Calculated properties

Calculations on strontium disulfide (SrS2) [No. 15] with HSE06 hybrid DFT yield a theoretical Eg^dir of 2.53 eV.
With HSE06 hybrid DFT, we obtain for CsNa3O2 [No. 12] a theoretical Eg^dir of 2.74 eV.
With HSE06 hybrid DFT, we obtain for Li2ZnO2 [P42/nmc] a theoretical Eg^dir of 4.28 eV.
Calculations on Li2PbCl6 [No. 149] with HSE06 hybrid DFT yield a theoretical Eg^dir of 2.29 eV.
With HSE06 hybrid DFT, we obtain for AgPo2Br [No. 14] a theoretical Eg^dir of 1.27 eV.
Calculations on spinel cadmium aluminum oxide with HSE06 hybrid DFT yield a theoretical Eg^dir of 4.48 eV.
With HSE06 hybrid DFT, we obtain for AlSbO4 [P21212] a theoretical Eg^dir of 4.03 eV.
With r2SCAN meta-GGA, we obtain for SrNbF7 [P312] a theoretical Eg^dir of 3.94 eV.
With HSE06 hybrid DFT, we obtain for Sr2H3Br [No. 164] a theoretical Eg^dir of 3.06 eV.
Calculations on LiYF4 [I41/a] with HSE06 hybrid DFT yield a theoretical Eg^dir of 10.42 eV. In the lab, it shows a band gap of 10.3 eV (scheelite, single crystal).
With HSE06 hybrid DFT, we obtain for W2Se3S [No. 11] a theoretical Eg^dir of 1.79 eV.
With HSE06 hybrid DFT, we obtain for Th3CO3Se [R3m] a theoretical Eg^dir of 1.66 eV.
With HSE06 hybrid DFT, we obtain for Th3WN6 [No. 1] a theoretical Eg^dir of 2.49 eV.
Calculations on Al4GeAs2I2 [No. 20] with HSE06+D3 yield a theoretical Eg^dir of 2.03 eV, a volumetric mass density of 4.03 g cm⁻³ and an E_compound − E_competing phases of 48 meV per atom.
Calculations on niobium dioxide bromide (NbO2Br) [No. 40] with HSE06 hybrid DFT yield a theoretical Eg^dir of 2.88 eV.
Calculations on ZnInIO6 [No. 150] with HSE06+D3 yield a theoretical Eg^dir of 3.28 eV, a volumetric mass density of 6.41 g cm⁻³ and an E_compound − E_competing phases of 33 meV per atom.
Calculations on BaAgSb [P63/mmc] with HSE06 hybrid DFT yield a theoretical Eg^dir of 1.09 eV.
Calculations on Na3LiMo2O8 [No. 212] with r2SCAN meta-GGA yield a theoretical Eg^dir of 4.75 eV.
With HSE06 hybrid DFT, we obtain for rhombohedral yttrium oxide fluoride [No. 166] a theoretical Eg^dir of 6.66 eV. In the lab, it shows a band gap of 7.2 eV (powder).
Calculations on CsNbB2O6 [Pmn21] with HSE06 hybrid DFT yield a theoretical Eg^dir of 5.09 eV.
Calculations on SrCaTi2O6 [No. 31] with HSE06 hybrid DFT yield a theoretical Eg^dir of 3.83 eV.
With HSE06 hybrid DFT, we obtain for CsInI2 [No. 166] a theoretical Eg^dir of 3.33 eV.
Calculations on TlBiF6 [No. 148] with HSE06 hybrid DFT yield a theoretical Eg^dir of 3.12 eV.
Calculations on ScInSeBr2 [Pnma] with HSE06 hybrid DFT yield a theoretical Eg^dir of 2.44 eV.